Within HSE, rhombohedral Y2PtPd3 (space group R-3m, No. 166) is found to have a calculated E_gap of 0.00 eV.
Within HSEsol, tetragonal CuAuAl2Se4 (space group I-4, No. 82) is found to have a calculated E_gap of 1.67 eV.
Within HSE12s, CsHgNO3Cl2 (space group P63/mmc) (+1% biaxial strain in the (10-10) plane, other dimensions held) is found to have a calculated E_gap of 5.26 eV. Experiment gives unstrained CsHgNO3Cl2 (P63/mmc) a band gap of 3.1 eV.
Within AM05, cubic Ba2YNbO6 (space group Fm-3m, No. 225) is found to have a calculated E_gap of 2.91 eV. As measured, it has a band gap of 3.8 eV (powder, diffuse reflectance).
Within QSGW, chalcopyrite MgSiP2 (space group I-42d) (-3% uniaxial strain along [110]) is found to have a calculated E_gap of 2.37 eV. When unstrained MgSiP2 (chalcopyrite, I-42d) is measured, the band gap is 2.03 eV.
Within GW (G₀W₀@PBE), tetragonal Rb5AgO2S (space group P4/mmm, No. 123) is found to have a calculated E_gap of 2.70 eV.
Mg3CrO6 (space group R3) was studied in OFR2, where its calculated E_gap equals 0.79 eV.
Within mBEEF, tetragonal ordered LiSn0.5Ge0.5Se2 (space group I-42m, No. 121) (remark: doubtful: it relaxed to a cell whose proportions differ from the given one's by over 8%) is found to have a calculated E_gap of 1.52 eV.
Within GFN1-xTB (tight binding), brookite TiO2 ([100] axis strained uniaxially by +0.75%) is found to have a calculated E_gap of 2.07 eV. In the lab, unstrained TiO2 (brookite, Pbca) shows a band gap of 3.2 eV (approximate).
tetragonal Mg3BN3 (space group P4/mmm, No. 123) ([001] axis strained uniaxially by +0.5%) was studied in r²SCAN, where its calculated E_gap equals 0.68 eV.
Within r²SCAN, monoclinic ordered GeSe0.25Te0.75 (space group Cm, No. 8) (+3.6% shear, axes [010] and [001]) is found to have a calculated E_gap of 0.33 eV.
rhombohedral SnC (space group R-3m, No. 166) was studied in GGA-PBEsol, where its calculated E_gap equals 0.00 eV.
trigonal CaPAsO6 (space group P312, No. 149) (same cell size and shape as CaSbAsO6) was studied in HSE12, where its calculated E_gap equals 4.51 eV.
Ge2Sn3ZnO6 (space group P4mm) (at 0.5 GPa) was studied in evGW@r2SCAN, where its calculated E_gap equals 1.31 eV.
tetragonal ordered Zr0.5Ti0.5NiSi (space group P-4m2, No. 115) was studied in PBEsol+DMFT, where its calculated E_gap equals 0.64 eV.
Within HSE, rhombohedral Ge3PbC6 (space group R3m, No. 160) is found to have a calculated E_gap of 0.00 eV.
InGaSTe (space group Ima2) (at 3 GPa) was studied in HSE, where its calculated E_gap equals 0.51 eV.
trigonal In6Rh2Pt (space group P-3m1, No. 164) (same cell size and shape as Mg6Rh2Pt) was studied in DFT-LDA, where its calculated E_gap equals 0.00 eV.
cubic Pd3Ge (space group Fm-3m, No. 225) was studied in PBEsol+DMFT, where its calculated E_gap equals 0.00 eV.
C7H6N4S (space group P-1) (at 0.5 GPa) was studied in DD-RSH-CAM, where its calculated E_gap equals 4.21 eV.
Within r²SCAN, Mn2CuGa (space group P4/mmm) is found to have a calculated E_gap of 0.00 eV.
Within GGA-PBEsol, tetragonal Au2HgGeS4 (space group I-42m, No. 121) (same cell size and shape as Ag2HgGeS4) is found to have a calculated E_gap of 0.00 eV.
Within DFT-LDA, tetragonal CuO (space group P42/mmc, No. 131) is found to have a calculated E_gap of 0.00 eV.
Within HSE, monoclinic ordered RuAs1.5P0.5 (space group Pm, No. 6) is found to have a calculated E_gap of 0.85 eV.